* tetragonal K₄OBrI (No. 107): HISS calculated E$_{g}$^dir 2.946 eV
* Hg$_{2}$AgBTe$_{4}$ (I-4): HSE06 hybrid DFT effective mass of electrons 0.06 m_e
* MgNaKSiS$_{4}$ (I222): DFT (PBEsol) V/N 21.4 Å³/atom
* CoW (Pmma): MACE-MPA-0 (machine-learned potential) V/N 12.9 Å³/atom
* ZnBe$_{4}$Se$_{5}$ (R3m): PET-OMat-S (machine-learned potential) Hill shear modulus 45.33 GPa, VRH Young's modulus 111.4 GPa, elastic stiffness constant C$_{11}$ 133.8 GPa, elastic stiffness constant C$_{12}$ 36.39 GPa, elastic stiffness constant C$_{13}$ 30.85 GPa, elastic stiffness constant C$_{33}$ 152.8 GPa
* Ga7AlAs7Sb (R3m): r2SCAN meta-GGA (remark: without LO-TO splitting) top zone-centre optical mode 375 1/cm
* KNaTe (F-43m): r2SCAN meta-GGA V/N 39.3 Å³/atom [experimental value: KNaTe (Pnma): volume 33.78 Å³/atom (diffraction)]
* L12 Ni$_{3}$Ge, biaxially strained by -4.5% in the (111) plane: PBEsol+DMFT max. long-lived d moment (PM state) 0.073 Bohr magnetons, maximum instantaneous local moment of a d shell 0.992 Bohr magnetons, quasiparticle mass renormalisation 1.478
* A15 PtV$_{3}$: r2SCAN meta-GGA electronic density of states near the Fermi level (within about 0.2 eV) 1.371 states/eV per atom
* Al$_{2}$AsSb (P-4m2), biaxially strained by +2.4% in the (001) plane: HSE06 hybrid DFT minimum optical phonon frequency ω$_{min}$ at the Γ point (imaginary modes negative) 88.57 1/cm
* SrBa$_{7}$Si$_{16}$ (Pm): r2SCAN meta-GGA (remark: doubtful) ε$_{∞}$ (isotropic average) 10.45, orientationally averaged refractive index in the long-wavelength limit 3.232
* AlIn$_{3}$P$_{2}$Sb$_{2}$ (Cmm2), keeping the In$_{3}$AlP$_{2}$As$_{2}$ lattice: evGW0@r²SCAN calculated E$_{g}$^dir 1.070 eV
* CuTiZr$_{2}$ (P4/mmm), biaxially strained by +1% in the (100) plane: r2SCAN meta-GGA c-axis lattice parameter 7.883 Å, D$_{calc}$ 6.440 g/cm^3, mean nearest-neighbour distance 2.907 Å, smallest first-neighbour distance of copper 2.865 Å, longest center-to-vertex distance in the Cu coordination polyhedron 3.129 Å, strain component in the direction normal to (100) -0.827 %
* ZnCu$_{2}$SiS$_{2}$Se$_{2}$ (Fmm2), P = 6 GPa: DFT-LDA V/N 17.6 Å³/atom
* stannite-type HgCu$_{2}$GeS$_{4}$, -1.5% uniaxial strain parallel to [110]: r2SCAN meta-GGA energy relative to the unstrained structure 1.224 meV per atom, uniaxial stress (+ tensile, − compressive) -1.316 GPa
* wurtz-kesterite ZnAg$_{2}$SiS$_{4}$, biaxially strained by +3% in the (010) plane: DFT-LDA energy relative to the unstrained structure 12.22 meV per atom, mean in-plane normal stress in the tension-positive convention 3.283 GPa